Computed values

At the HSE level, Zn4SnPbGe2As8 (C2) shows a cell volume per atom of 24.2 Å³ per atom.
According to r2SCAN+D3(BJ), a Si substitutional on Ge in Hf$_{3}$GeCN (P$\bar{3}$m1, trigonal) (1 of 6 replaced) has a DOS near E$_{F}$ (about ±0.4 eV) of 0.284 states/eV per atom.
According to r²SCAN, a neutral vacant Al site (next to 8 Ru) in Al$_{3}$RhRu$_{2}$ (P4/mmm, tetragonal) (24 atoms per supercell) has a DOS near E$_{F}$ (about ±0.4 eV) of 0.730 states/eV per atom.
According to HSE, a Si substitutional on Ga in GaKSb$_{4}$ (Pnma, orthorhombic) (1 of 8 replaced) (remark: doubtful) has a substitution energy of 1.10 eV.
According to GGA-PBEsol, In$_{3}$Pt$_{2}$(10$\bar{1}$0) (P$\bar{3}$m1, trigonal) (11.8 Å thick film) has a work function φ of 4.63 eV.
At the HSE12s level, Al$_{5}$Rh$_{6}$Mn(010) (Cmmm, orthorhombic) (12.6 Å thick film) shows a DOS near E$_{F}$ (about ±0.2 eV) of 0.221 states/eV per atom, a spin polarization ratio near the Fermi energy of 5.35 % and a max. atomic spin moment m$_{s}$ of 4.338 Bohr magnetons.
According to EAM (force field), PtMo$_{2}$Ti$_{3}$ (Cmmm, orthorhombic) (remark: without LO-TO splitting) has a highest-frequency Γ mode without LO–TO splitting of 276 cm-1.
According to SCAN+rVV10, MnPtSeS3 (Pm) (remark: not the ground state) has a formation energy of -0.65 eV per atom.
At the GGA-PBEsol level, TmCo2B2C (100) (No. 139) (6.9 Å thick) shows a surface energy γ of 2.51 J/m^2.
According to AM05, Cl substituting for Te (6-fold site) in Nb3Te4 (P63/m) (1 in 16) (remark: doubtful: it includes the strain energy of another functional's geometry) has a substitution energy of 0.30 eV.
According to PBEsol+D3(BJ), the (010) surface of Ba2SnGe (Amm2) (10.3 Å film) has a DOS near E$_{F}$ (about ±0.2 eV) of 0.772 states/eV per atom.
At the HISS level, SnPd(10$\bar{1}$0) (P6$_{3}$/mmc, hexagonal) (3.5 Å thick film) shows a DOS near E$_{F}$ (about ±0.2 eV) of 0.499 states/eV per atom.
According to GGA-PBEsol, a Zr substitutional on Ca in RhCaGe$_{3}$ (I4mm, tetragonal) (1 of 5 replaced) has a DOS near E$_{F}$ (about ±0.4 eV) of 0.322 states/eV per atom.
At the BEEF-vdW level, the (100) surface of K2NaNbO4 (I-4) (8.6 Å film) shows an EA of 1.91 eV.
At the GGA-PBEsol level, a neutral vacant Hg site (site 1 of 3) in Hg$_{3}$Cd$_{2}$STe$_{4}$ (Cm, monoclinic) (30 atoms per supercell) shows a theoretical HOMO-LUMO gap of 0.000 eV.
At the r²SCAN level, Sn$_{3}$In$_{4}$Au$_{4}$Sb (P1, triclinic) shows a unit-cell edge length a of 4.638 Å, a unit cell dimension b of 8.093 Å and a cell length c of 8.378 Å.
At the GGA-PBEsol level, a neutral vacant Hf site (next to 4 S and 2 Se) in a sheet of Hf$_{5}$S$_{8}$Se$_{2}$ (30 atoms per supercell) (remark: doubtful: the moment doesn't fit the electron count, so bands are partly filled on this k-mesh) shows a total magnetic moment per cell of 0.667 Bohr magnetons and a max. atomic spin moment m$_{s}$ of 0.217 Bohr magnetons.
According to GGA-PBEsol, Ge$_{6}$TeSe$_{5}$ (Cm, monoclinic) has an average distance between Se and its 6 nearest neighbours of 2.819 Å.
According to B3PW91, MoSSe (Pnnm, orthorhombic) has a theoretical band gap of 1.93 eV. Measurements on MoSSe (P3m1) find an optical gap of 1.78 eV (film, 1 layer, 0 K, photoluminescence of the neutral exciton).
According to GGA-PBEsol, CoPd (P-6m2) has a unit-cell edge length a of 2.646 Å and a cell length c of 16.81 Å.
According to SevenNet-l3i5 (machine-learned potential), Pt$_{3}$CoIr$_{4}$Sr$_{8}$ (R3m, rhombohedral) has a formation energy of -0.36 eV per atom.
According to WC, AlAuTa$_{2}$(110) (P4/mmm, tetragonal) (8.1 Å thick film) has a work function φ of 4.14 eV.
According to PBEsol+D3(BJ), a neutral As interstitial in Al$_{6}$Ga$_{2}$As$_{5}$Sb$_{3}$ (Cm, monoclinic) (48 atoms per supercell) has a theoretical HOMO-LUMO gap of 0.000 eV.
According to r²SCAN, the (100) surface of La3Mn2N5 (Immm) (3.6 Å film) (remark: not the ground state) has a surface energy γ of 0.86 J/m^2.